ordered In0.75Ga0.25P (P-43m) / LAK / volume: 25.2 Å³ per atom
AsGa, (001) in-plane biaxial strain of +1.2% / PBE / volume: 24.3 Å³ per atom [experimental value: unstrained AsGa (F-43m): volume 22.59 Å³/atom (diffraction)]
vacancy-ordered double perovskite Cs2I6Te, under 2 GPa pressure / PBEsol / volume: 38.9 Å³ per atom
rock-salt KBr (Fm-3m) / r2SCAN / volume: 36.0 Å³ per atom [experimental value: volume 35.94 Å³/atom (diffraction)]
RuSbTa (F-43m) / PET-OMAD-S (machine-learned potential) / volume: 19.1 Å³ per atom
As2CdO6 (P-31m), uniaxial [0001] strain of +0.75% / LDA / volume: 11.0 Å³ per atom [experimental value: unstrained As2CdO6 (P-31m): volume 10.91 Å³/atom (293 K, diffraction)]
wurtzite CdSe (P63mc) / PBEsol / volume: 28.3 Å³ per atom [experimental value: volume 28.05 Å³/atom (diffraction)]
GaAlAs2 (P3m1), +2.4% uniaxial strain along [0001] / revTPSS / volume: 23.2 Å³ per atom
C2NbSi (P3m1) / PET-OMat-S (machine-learned potential) / volume: 12.5 Å³ per atom
NbZrN2 (P-6m2) / PET-MAD-S 1.6 (machine-learned potential) / volume: 11.3 Å³ per atom
LaRh2Si2 (I4/mmm) / r2SCAN / volume: 17.6 Å³ per atom
CN2Nb4 (I4/mmm) / LDA / volume: 11.8 Å³ per atom
ordered Ga0.5In0.5N (R-3m) / r2SCAN / volume: 11.0 Å³ per atom
GaP, (001) in-plane biaxial strain of +1.6% / GFN1-xTB (tight binding) / volume: 22.9 Å³ per atom [experimental value: unstrained GaP (F-43m): volume 20.24 Å³/atom (diffraction)]
B2 ClCs / PBE / volume: 37.0 Å³ per atom [experimental value: volume 34.84 Å³/atom (diffraction)]
rock-salt ClLi / LAK / volume: 16.6 Å³ per atom [experimental value: volume 17.00 Å³/atom (diffraction)]
CSiW2 (Pmm2) / r2SCAN / volume: 13.1 Å³ per atom
AlNiRu (P3m1) / MACE-MPA-0 (machine-learned potential) / volume: 12.9 Å³ per atom
B4P3Sb (P-43m) / PBE / volume: 13.2 Å³ per atom
CdPbSe2 (P-4m2) / PBE / volume: 34.9 Å³ per atom
ordered Zr0.75Ti0.25N (Pm-3m) / PBEsol / volume: 11.3 Å³ per atom
rock-salt SbSc, (110) in-plane biaxial strain of -1% / MACE-MPA-0 (machine-learned potential) / volume: 25.2 Å³ per atom [experimental value: unstrained SbSc (Fm-3m): volume 25.14 Å³/atom (diffraction)]
CSiTaW (Pmm2) / PET-OMat-S (machine-learned potential) / volume: 13.8 Å³ per atom
Ni2B (I4/mcm) / PBEsol / volume: 8.5 Å³ per atom [experimental value: volume 8.82 Å³/atom (diffraction)]
AlCuTi2 (P4/mmm) / r2SCAN / volume: 15.0 Å³ per atom
ScGa2InN4 (Cmmm) / r2SCAN / volume: 10.9 Å³ per atom
GaHSiSr (P3m1), (0001) in-plane biaxial strain of +2% / PBEsol / volume: 18.4 Å³ per atom [experimental value: unstrained GaHSiSr (P3m1): volume 19.00 Å³/atom (diffraction)]
C49 Si2Ti / vdW-DF-cx / volume: 14.2 Å³ per atom [experimental value: Si2Ti (Fddd): volume 14.14 Å³/atom (diffraction)]
CsCl-type CuSc / PBE / volume: 17.2 Å³ per atom [experimental value: volume 17.26 Å³/atom (diffraction)]
Nb, under 12 GPa pressure / GFN1-xTB (tight binding) / volume: 17.5 Å³ per atom [experimental value: Nb (Im-3m) at ambient pressure: volume 17.98 Å³/atom (diffraction)]
zinc-blende AlP (F-43m) / r2SCAN / volume: 20.6 Å³ per atom
Ga2PAs (P3m1) / r2SCAN+D4 / volume: 21.2 Å³ per atom